RbLiN2H4S2O6 (P-1): theory against experiment

Volume: calculated: r²SCAN 12.02 Å³/atom | lab: 12.10 Å³/atom (diffraction)